DFT results

## Ba₂CaSb₂ (P3̄m1)
HSE06 results
calculated smallest direct gap: 0.991 eV
hole mass (harmonic mean over directions): 0.316 m_e

## Cd₃Be₂S₅ (Imm2)
PET-OMat-S (machine-learned potential) results
remark: without LO-TO splitting
highest zone-center phonon: 537 cm⁻¹

## V2SnPt2Se10 (Cm)
r2SCAN+D3(BJ) results
volume: 22 Å³ per atom

## PtAgRu₆ (P4/mmm), constrained to the PtAgCu₆ lattice
r²SCAN results
mean distance to the nearest neighbour: 2.606 Å
mean distance from the Ru site to its 12 nearest neighbours: 2.619 Å

## WOBr2I2 (P-1), P-1 order with 57% unlike pairs
r2SCAN+rVV10 results
density: 5.870 g/cm³
mean distance to the nearest neighbour: 2.352 Å
lattice constant a: 7.007 Å
lattice constant b: 7.082 Å
lattice constant c: 7.565 Å

## sulvanite-type Cu3NbTe4 (P-43m)
r²SCAN results
calculated band gap: 0.0 eV

## MnFePt₄Ga₂ (P4/mmm)
HSE06 results
magnetic moment: 1.0 μB per atom

## Ce₂GeBr₂ (P3̄m1)
MS0 results
density of states within about 0.2 eV of the Fermi level: 0.809 states/eV per atom
spin polarisation near the Fermi level: 98.22 %
largest spin moment on one atom: 0.901 μB

## zinc-blende BeS (F-43m), +0.75% biaxial strain in the (111) plane
WC results
electron effective mass: 0.36 electron masses

## BaMgAg2Al (F222), F222 order
r²SCAN results
formation energy: -0.2 eV per atom

## Na₃LaAs₂ (P3̄m1)
GGA-PBEsol results
elastic constant C13: 20.31 GPa
elastic constant C33: 60.16 GPa
elastic constant C44: 29.50 GPa
median energy of the optical transitions: 2.729 eV
Poisson's ratio (Hill average): 0.226
longitudinal speed of sound in a polycrystal: 4.291 km/s

## C₆H₁₂AgN₂O₈ (P1̄)
r2SCAN+D3(BJ) results
lattice constant a: 4.654 Å
lattice constant b: 6.438 Å
lattice constant c: 9.103 Å
density: 2.202 g/cm³
mean distance to the nearest neighbour: 1.156 Å
shortest distance from N to its first shell of neighbours: 1.287 Å

## MgV₂P₂O₁₀ (C2/m), uniaxially strained by +2% along [010]
HSE06 results
calculated band gap: 3.7 eV

## GaAl4PAs4 (R3m), +1.12% shear strain between [1-100] and [11-20]
GFN1-xTB (tight binding) results
energy relative to the unstrained cell: 0.294 meV/atom
shear stress: 0.378 GPa

## CrMnSe4 (C2/m)
r2SCAN+rVV10 results
mean distance from the Cr site to its 6 nearest neighbours: 2.492 Å

## InPbSb (P6₃mc)
r²SCAN results
volume: 32 Å³ per atom

## CaTiPb₂O₆ (F4̄3m)
OFR2 results
volume: 13 Å³ per atom

## La₅InSe₄ (I4/m)
GGA-PBEsol results
density of states within about 0.2 eV of the Fermi level: 0.485 states/eV per atom

## C₅H₈F₄N₂O (C2/c)
HSE06 results
calculated smallest direct gap: 6.412 eV

## Sc₅Bi (Cmmm)
PET-MAD-S 1.6 (machine-learned potential) results
bulk modulus: 60 GPa

## D019 Mn₃Sn
HSE03 results
calculated band gap: 0.0 eV
measured: band gap = 0 eV (a metal, no gap)

## Ti₃VN₄ (Cmmm), -2.25% isotropic strain within the (001) plane
PET-OMAD-S (machine-learned potential) results
volume: 9 Å³ per atom

## SrPdPt2O6 (Cmmm)
SCAN+rVV10 results
calculated band gap: 0.4 eV

## NbMnRuGa (F-43m), -4.5% biaxial strain in the (001) plane, other dimensions held
LDA results
orbital moment of the most magnetic element: 0.012 μB
energy relative to the unstrained cell: 106.0 meV/atom
mean in-plane stress, positive in tension: -30.30 GPa

## K2NiF4-type La₂NiO₄
GAM results
magnetic moment: 0.0 μB per atom

## MgNi2Te3 (P6322), -1.6% biaxial strain in the (0001) plane
HISS results
density of states within about 0.4 eV of the Fermi level: 0.391 states/eV per atom
energy relative to the unstrained cell: 3.899 meV/atom
mean in-plane stress, positive in tension: -1.839 GPa

## lutetium pyrosilicate (Lu₂Si₂O₇) (C2/m), at 3 gigapascals
r²SCAN results
volume: 12 Å³ per atom
measured: Lu2Si2O7 (C2/m) at ambient pressure: volume = 12.51 Å³/atom (293 K, diffraction)

## Fe₄NiGa₂ (R3̄m), biaxially strained by +1.5% in the (0001) plane, cell otherwise fixed
GGA-PBEsol results
density of states within about 0.2 eV of the Fermi level: 0.521 states/eV per atom
spin polarisation near the Fermi level: 3.24 %
largest spin moment on one atom: 2.211 μB
mean in-plane stress, positive in tension: 6.712 GPa

## SnHgZn₂Te₂Se₂ (P1)
HSE06 results
remark: doubtful
electron effective mass: 0.48 electron masses

## CeYLi₄In₂ (P4/mmm)
MACE-MPA-0 (machine-learned potential) results
volume: 21 Å³ per atom

## calcite-type iron borate (R3̄c), uniaxially strained by -1% along [0001]
r2SCAN+rVV10 results
magnetic moment: 0.0 μB per atom

## ordered Sc₀.₂₅Al₀.₇₅N (R3m), biaxially strained by -2.25% in the (112̄0) plane, cell otherwise fixed
LDA results
remark: doubtful
hole mass (harmonic mean over directions): 1.095 m_e